chromium titanium oxide (CrTi<sub>2</sub>O<sub>6</sub>) in #12
functional: r2SCAN+U
mean atomic volume: 10.6 Å³/atom

Co<sub>21</sub>B<sub>6</sub>Sb<sub>2</sub> in #225
functional: DFT-r2SCAN
mean atomic volume: 10.0 Å³/atom
measured: volume = 10.25 Å³/atom (diffraction)

cadmium zinc oxide (CdZn<sub>2</sub>O<sub>3</sub>) in #9
functional: DFT-HSE06
mean atomic volume: 13.2 Å³/atom

half-Heusler LiMgP in #216
functional: DFT-r2SCAN
mean atomic volume: 17.9 Å³/atom

Bi2GeSe4 in R3m
functional: r2SCAN+D4
mean atomic volume: 27.6 Å³/atom

CuAu-I GaAlAs<sub>2</sub>
functional: DFT-r2SCAN
mean atomic volume: 22.8 Å³/atom

Li-Cu-Sn compound LiCu<sub>2</sub>Sn in #194
functional: DFT-PBEsol
mean atomic volume: 14.7 Å³/atom

MgAl<sub>2</sub>SiN<sub>4</sub> in #121
functional: DFT-r2SCAN
mean atomic volume: 10.5 Å³/atom

NaSnP in P63mc
functional: r2SCAN+rVV10
mean atomic volume: 25.1 Å³/atom

yttrium aluminum nitride (YAl<sub>3</sub>N<sub>4</sub>) in #8
functional: DFT-r2SCAN
mean atomic volume: 12.2 Å³/atom

Hf-Co-Pt compound HfCoPt<sub>2</sub> in #123
functional: DFT-r2SCAN
mean atomic volume: 15.1 Å³/atom

Zn2Ni11O13 in Immm
functional: r2SCAN+U
mean atomic volume: 9.2 Å³/atom

Cu<sub>2</sub>ZnGeTe<sub>3</sub>S in #8
functional: r2SCAN+rVV10
mean atomic volume: 24.4 Å³/atom

scandium indium sulfide (Sc<sub>2</sub>InS) in #166
functional: r2SCAN+rVV10
mean atomic volume: 20.6 Å³/atom

Tc-Fe-Ga compound TcFe<sub>3</sub>Ga<sub>2</sub> in #65
functional: DFT-r2SCAN
mean atomic volume: 13.1 Å³/atom

nickel silicide (Ni<sub>2</sub>Si<sub>3</sub>) in #194
functional: DFT-r2SCAN
mean atomic volume: 12.8 Å³/atom

Zr<sub>6</sub>ON<sub>2</sub> in #162
functional: r2SCAN+rVV10
mean atomic volume: 15.9 Å³/atom

thallium oxide (Tl<sub>2</sub>O) in #166
functional: vdW-DF3-opt2
mean atomic volume: 23.3 Å³/atom
measured: volume = 22.51 Å³/atom (diffraction)

CaHf15Ge16 in Cm
functional: DFT-r2SCAN
mean atomic volume: 18.4 Å³/atom

indium aluminum nitride (InAl<sub>2</sub>N<sub>3</sub>) in #36
functional: DFT-r2SCAN
mean atomic volume: 11.9 Å³/atom

La-Ir-Ga compound La<sub>2</sub>IrGa in #11
functional: DFT-r2SCAN
mean atomic volume: 26.3 Å³/atom

GeSiO<sub>4</sub> in #82
functional: DFT-HSE06
mean atomic volume: 15.7 Å³/atom

barium tin oxide (BaSn<sub>2</sub>O<sub>5</sub>) in #62
functional: DFT-HSE06
mean atomic volume: 14.9 Å³/atom

zirconium gallium tin silicide (Zr<sub>30</sub>GaSn<sub>18</sub>Si<sub>5</sub>) in #166
functional: DFT-r2SCAN
mean atomic volume: 21.3 Å³/atom